Ba2Ga2Rh2F3 (space group P4/nmm); r2SCAN meta-GGA; volume 19.0 Å3/atom
Bi2Si2O7 (space group P21/c); r2SCAN meta-GGA; volume 13.9 Å3/atom
Ca18B7N7F36 (space group P3); r2SCAN meta-GGA; volume 13.0 Å3/atom
LaScAl2O6 (space group C2/c); DFT (PBE); volume 12.7 Å3/atom
Na2Y2Sb2O (space group I4/mmm); r2SCAN+rVV10; volume 22.6 Å3/atom
NaZnIn2S4 (space group R-3m); r2SCAN+rVV10; volume 19.6 Å3/atom
Nb9Se (space group C2/m); r2SCAN meta-GGA; volume 18.0 Å3/atom
TlBrF2 (space group C2/m); optB86b-vdW; volume 21.7 Å3/atom
epsilon-FeO(OH); r2SCAN+U; volume 8.3 Å3/atom; vs experimental value: volume 8.19 Å³/atom (diffraction)
BaMgHgAs2 (space group P3m1); r2SCAN+rVV10; volume 26.9 Å3/atom
ZnBeSiO4 (space group I212121); r2SCAN meta-GGA; volume 9.6 Å3/atom
Li2CdCl4 (space group Pc); r2SCAN+rVV10; volume 21.8 Å3/atom
Li4Ba7Co4O17 (space group P-43m); r2SCAN+U; volume 17.1 Å3/atom
Li2CrO4 (space group I-42d); DFT (PBEsol); volume 11.6 Å3/atom; vs experimental value: Li2CrO4 (R-3): volume 12.68 Å³/atom (diffraction)
Na3CuF4 (space group C2); r2SCAN+rVV10; volume 12.6 Å3/atom
MnIrPtZn (space group P4mm); r2SCAN meta-GGA; volume 14.0 Å3/atom
(NH4)2BeF4 (space group Pnma); r2SCAN+rVV10; volume 7.5 Å3/atom; vs experimental value: volume 7.87 Å³/atom (diffraction)
PrMg2PdPb (space group I4/mmm); r2SCAN meta-GGA; volume 23.4 Å3/atom
LaOs2Si2B (space group P4/mmm); r2SCAN meta-GGA; volume 15.7 Å3/atom
Ti2Nb3Ni4Ir11 (space group P4/mmm); r2SCAN meta-GGA; volume 13.9 Å3/atom
Ag2ZnSe2 (space group P-4m2); r2SCAN+rVV10; volume 21.8 Å3/atom
Ca2MnSnO6 (space group P21/c); r2SCAN+U; volume 11.3 Å3/atom
MnV2O6 (space group C2/m); r2SCAN+U; volume 18.8 Å3/atom
UH2(BH4) (space group P-3m1); DFT (PBE); volume 9.4 Å3/atom
MnRuCl6 (space group R3); r2SCAN+U+rVV10; volume 23.3 Å3/atom
CeZr2Si2C (space group P4/mmm); DFT (PBE); volume 19.3 Å3/atom
MnF3 (space group C2/m); r2SCAN+U; volume 12.7 Å3/atom; vs experimental value: MnF3 (C2/c): volume 12.55 Å³/atom (diffraction)
CaNiSn (space group P213); r2SCAN meta-GGA; volume 23.6 Å3/atom
Ag2Te (space group P212121); r2SCAN+rVV10; volume 22.7 Å3/atom; vs experimental value: Ag2Te (P21/c): volume 22.61 Å³/atom (diffraction)
SrCu2O4 (space group Fmmm), spin-restricted; r2SCAN meta-GGA; volume 13.9 Å3/atom
SmRhGe3 (space group I4mm); r2SCAN meta-GGA; volume 19.2 Å3/atom
MgMnSe2 (space group Pna21); r2SCAN+rVV10; volume 25.4 Å3/atom